DFT results

Crystal, Symmetry, Case, Functional, Volume [A^3/atom], experiment
MnSb, P63/mmc, Pnma symmetry before optimization, SevenNet-l3i5 (machine-learned potential), 20.4, volume = 21.57 Å³/atom (diffraction)